Calculated properties

According to r2SCAN+U, Mg2NiO2(BO3) (Pbam) has a volume of 9.2 Å³ per atom. At the r2SCAN+rVV10 level, PdBrCl (R-3) shows a volume of 24.8 Å³ per atom. At the r2SCAN level, Os2IrAl5 (P4/mmm) (no spin) shows a volume of 13.8 Å³ per atom. At the r2SCAN level, FeGe2 (Fm-3m) shows a volume of 16.1 Å³ per atom. According to r2SCAN, TaPb2 (I4/mmm) has a volume of 27.4 Å³ per atom. At the r2SCAN level, Na2TiO3 (Cc) shows a volume of 14.7 Å³ per atom. At the r2SCAN+U level, KMoF4 (P4/mmm) shows a volume of 18.6 Å³ per atom. At the r2SCAN level, KMnCl2F2 (C2/m) shows a volume of 20.6 Å³ per atom. According to HSE06, LiAcTeF2 (P-3m1) has a volume of 20.5 Å³ per atom. At the r2SCAN level, Na2PtHg (F-43m) shows a volume of 19.6 Å³ per atom. According to r2SCAN+rVV10, TlCdF3 (I4/mcm) has a volume of 16.6 Å³ per atom. According to r2SCAN+U, Li4Ni2Cr3O9 (C2) has a volume of 8.6 Å³ per atom. According to r2SCAN+rVV10, RbP2ON3 (P21) has a volume of 14.5 Å³ per atom. According to r2SCAN, EuWO2N (P4/mmm) has a volume of 12.4 Å³ per atom. According to r2SCAN, Ba(OH)2·H2O (Pmc21) has a volume of 10.6 Å³ per atom. According to PBE, tetragonal CdV2O4 has a volume of 11.8 Å³ per atom. Measurements on CdV2O4 (Fd-3m) find a volume of 11.74 Å³/atom (diffraction). According to r2SCAN, NaEuBO3 (P63/m) has a volume of 12.4 Å³ per atom. At the PBE level, NbP (P63/mmc) (no spin) shows a volume of 16.0 Å³ per atom. According to r2SCAN+rVV10, IrSeI (P63mc) has a volume of 24.7 Å³ per atom. According to PBE, Mn3Fe2Si3 (P63/mcm) has a volume of 11.6 Å³ per atom. At the r2SCAN+U+rVV10 level, CrTi2O6 (C2/m) shows a volume of 10.5 Å³ per atom. According to HSE06+D3, K2GeBr6 (Fm-3m) has a volume of 29.4 Å³ per atom. According to r2SCAN+U, Ac2CoScO6 (R-3) (without spin polarization) has a volume of 12.5 Å³ per atom. At the r2SCAN level, LiRhZnSb (F-43m) shows a volume of 15.4 Å³ per atom. At the PBE level, Ce3NbP5 (P63/mcm) shows a volume of 19.5 Å³ per atom. At the r2SCAN+rVV10 level, KNiVF5 (C2/m) shows a volume of 12.6 Å³ per atom. At the r2SCAN+rVV10 level, NaLi2Zn3P3 (R3m) shows a volume of 15.8 Å³ per atom. At the r2SCAN+rVV10 level, BaPbTe2 (R-3m) shows a volume of 38.6 Å³ per atom. At the r2SCAN level, Ba2CdAlSi2 (P-6m2) shows a volume of 29.1 Å³ per atom. At the PBE level, V6SiP (Pm-3) shows a volume of 12.7 Å³ per atom. According to r2SCAN+rVV10, RbReN3Cl5 (I4/mmm) has a volume of 24.5 Å³ per atom. At the r2SCAN+rVV10 level, Ag2HgI4 (I-4) shows a volume of 36.3 Å³ per atom. In the lab, Ag2HgI4 (I-4) shows a volume of 36.01 Å³/atom (diffraction).